{"compound": "Ba3Bi2", "space_group": "No. 164", "method": "PBEsol+D3(BJ)+U+SOC", "theoretical band gap [eV]": 0.00}
{"compound": "HfSn3S3Se5", "space_group": "No. 156", "method": "rVV10", "lowest optical phonon at the zone centre (negative if imaginary) [cm⁻¹]": 14.76}
{"compound": "KLaTi2O6", "space_group": "C2/m", "system": "-2% uniaxial strain along [010]", "method": "HSE06", "theoretical band gap [eV]": 5.06}
{"compound": "Pt2Ni3", "space_group": "No. 166", "method": "r²SCAN", "formation energy [eV/atom]": -0.05}
{"compound": "ErFe2Si2", "space_group": "I4/mmm", "system": "+2% biaxial strain in the (001) plane", "method": "r²SCAN", "net magnetic moment [μB/atom]": 0.93}
{"compound": "SrPdP", "space_group": "No. 187", "method": "r²SCAN", "resistivity times mean free path, ρλ (in the basal plane) [10⁻¹⁶ Ω m²]": 11.26, "resistivity times mean free path, ρλ (along c) [10⁻¹⁶ Ω m²]": 77.19}
{"compound": "Fe2Bi2O7", "space_group": "C2/m", "method": "rMS-RPBEl", "largest spin moment on one atom [μB]": 2.460}
{"compound": "Ga2AlBi3", "space_group": "Pmm2", "method": "r²SCAN+rVV10", "density of states within about 0.4 eV of the Fermi level [states/eV per atom]": 0.073}
{"compound": "NiAs-type vanadium monophosphide", "system": "starting from the NiAs-type structure", "method": "MS2", "volume [Å³/atom]": 13.3, "measured": "volume 13.62 Å³/atom (diffraction)"}
{"compound": "RhPd3Zn4", "space_group": "No. 123", "method": "HSE06", "bulk modulus [GPa]": 157}
{"compound": "AgCuIn2S4", "space_group": "No. 121", "method": "GGA-PBEsol", "shear modulus (Hill average) [GPa]": 21.23, "Young's modulus (Hill average) [GPa]": 57.85, "elastic constant C11 [GPa]": 87.65, "elastic constant C12 [GPa]": 64.32, "elastic constant C13 [GPa]": 60.91, "elastic constant C33 [GPa]": 84.55}
{"compound": "SnHf2S2Se4", "space_group": "No. 5", "method": "B1WC", "theoretical band gap [eV]": 0.89}
{"compound": "AgSb3", "space_group": "No. 123", "system": "at the lattice parameters of AgIn3", "method": "HSEsol+SOC", "theoretical band gap [eV]": 0.00}
{"compound": "Zr3Au3Cu2", "space_group": "No. 189", "method": "GGA-PBEsol", "density of states within about 0.2 eV of the Fermi level [states/eV per atom]": 1.008, "shear modulus (Hill average) [GPa]": 49.87, "Young's modulus (Hill average) [GPa]": 134.5, "elastic constant C11 [GPa]": 227.8, "elastic constant C12 [GPa]": 99.89, "elastic constant C13 [GPa]": 130.8}
{"compound": "In3Al2N2Sb3", "space_group": "No. 160", "method": "MACE-MPA-0 (machine-learned potential)", "remark": "without LO-TO splitting", "highest zone-center phonon frequency [cm-1]": 687}
{"compound": "CoNiGa2", "space_group": "No. 123", "method": "GGA-PBEsol", "density of states within about 0.4 eV of the Fermi level [states/eV per atom]": 0.577, "spin polarisation near the Fermi level [%]": -4.94, "largest spin moment on one atom [μB]": 0.517}
{"compound": "ordered In0.5Al0.25Ga0.25Te", "space_group": "No. 121", "method": "r²SCAN", "lattice constant a [Å]": 8.576, "lattice constant c [Å]": 6.769, "density [g/cm³]": 5.582, "mean distance to the nearest neighbour [Å]": 2.830}
{"compound": "BiSbS2F2", "space_group": "No. 31", "method": "rVV10", "mean electron effective mass [m_e]": 0.50}
{"compound": "AuCa", "space_group": "Cmcm", "method": "r²SCAN", "volume [Å³/atom]": 28.1}
{"compound": "SrAl2S4", "space_group": "I422", "method": "HSE06", "volume [Å³/atom]": 23.7}
{"compound": "Ti2Zn3Ga", "space_group": "No. 25", "method": "GGA-PBEsol", "density of states within about 0.2 eV of the Fermi level [states/eV per atom]": 0.619, "shear modulus (Hill average) [GPa]": 83.49, "Young's modulus (Hill average) [GPa]": 204.1, "Drude plasma energy (mean over directions) [eV]": 3.016, "resistivity times mean free path, ρλ (mean over directions) [10⁻¹⁶ Ω m²]": 15.84, "Poisson's ratio (Hill average)": 0.222}
{"compound": "downeyite (selenious anhydride)", "method": "r²SCAN+D3(BJ)", "volume [Å³/atom]": 14.7, "measured": "volume 14.58 Å³/atom (139 K, diffraction)"}
{"compound": "Ir2PdZn3", "space_group": "No. 123", "method": "HSE06", "volume [Å³/atom]": 13.8}
{"compound": "BaInGeH", "space_group": "No. 156", "system": "at the lattice parameters of SrInGeH", "method": "SevenNet-0 (machine-learned potential)", "remark": "without LO-TO splitting", "highest zone-center phonon frequency [cm-1]": 821}